DFT results

Formula; Space group; Case; Functional; Remark; Result; experiment
SnBaK2Te4; I-42m, tetragonal; -; the study of doping limits (r²SCAN+rVV10, against HSE06's band edges); -; "upper limit of the Fermi level under n-type doping, measured down from the CBM 0.71 eV; p-type doping limit above the VBM 0.47 eV; min(n-type doping limit below CBM, p-type doping limit above VBM) 0.47 eV"; -
ZnCdMg2S4; Pmn21, orthorhombic; -; r²SCAN; -; electronic contribution to the dielectric constant from r2SCAN 4.51; -
CuTa2; I4/mcm, tetragonal; (1 0 1) surface plane; r²SCAN; -; surface formation energy 2.81 J/m2; -
In2AcCa; Fm-3m, cubic; -; r²SCAN; -; incompressibility 41 GPa; -
WTi2B2; P4/mbm, tetragonal; no spin; r²SCAN; -; "mass per unit volume 8.71 g cm⁻³; E_coh 6.63 eV per atom; DOS at EF 0.43 per eV per atom"; -
Ge3TeSe2; P3m1, trigonal; (11-20) surface plane; r²SCAN+rVV10; a learned potential puts a cut that couldn't be used 0.07 J/m² lower; "depth of the conduction band minimum below the vacuum level in semilocal DFT 4.19 eV; semilocal IP 4.69 eV"; -
AlCr3; Pm-3n, cubic; -; r²SCAN; -; formation energy from the elements 0.01 eV per atom; -
spinel manganese chromite; -; -; HSE; -; magnetic moment 0.29 μ_B/atom; saturation moment per atom 0.171 μB (spinel, 4 K)
Cu2HgSiSe4; I-42m; -; r²SCAN+rVV10; -; average volume per atom 22.2 Å3/atom; -
GaMn3Cr2; P4/mmm, tetragonal; -; r²SCAN; -; magnetic moment 0.82 μ_B/atom; -
NiFe8; C2/m, monoclinic; (1 0 0) surface plane; r²SCAN; -; surface formation energy 2.64 J/m2; -
Hg4Te2SeS; I-42m, tetragonal; -; r²SCAN+rVV10; -; formation energy from the elements -0.17 eV per atom; -
Ru2Ta; P-3m1, trigonal; -; r²SCAN; -; average volume per atom 15.0 Å3/atom; -
Sn2Zn2SbP3; C2, monoclinic; -; the study of doping limits (r²SCAN+rVV10, against HSE06's band edges); -; "upper limit of the Fermi level under n-type doping, measured down from the CBM 0.20 eV; p-type doping limit above the VBM -0.23 eV"; -
Pt5MgSi; P4/mmm, tetragonal; (0 0 1) surface plane; r²SCAN; -; surface formation energy 1.82 J/m2; -
HoVO3; Pnma; (121) surface; r²SCAN+U; -; energy of adsorption Ead of H bound to an anion -0.20 eV; -
VNbO5; P4/nmm, tetragonal; -; an optimally tuned hybrid (PBE-based, with a spin-orbit correction); -; calculated smallest vertical gap minus fundamental gap at the optimally tuned hybrid level 0.00 eV; -
YSbSe3; P21/m, monoclinic; -; r²SCAN+D4; -; incompressibility 29 GPa; -
TaHf3C4; R-3m, rhombohedral; -; r²SCAN; -; incompressibility 269 GPa; -
Pt2LaSrP2; P63/mmc, hexagonal; -; r²SCAN; -; magnetic moment 0.00 μ_B/atom; -
Cu2HfGa; P63/mmc; (11-20) surface; r²SCAN; -; E_vac − EF 4.73 eV; -
SiSe; Cmc21; -; r²SCAN+D4; -; mass per unit volume 3.62 g cm⁻³; -
AlB2-type YB2; P6/mmm; -; r²SCAN+rVV10; -; average volume per atom 12.1 Å3/atom; volume 11.98 Å³/atom (diffraction)
aluminum tantalate (AlTaO4); Pbcn, orthorhombic; (0 1 0) surface plane, atoms: as cut; band alignment in G0W0 (on r²SCAN's bands); -; "IP (G0W0) 7.11 eV; EA (G0W0) 1.57 eV"; -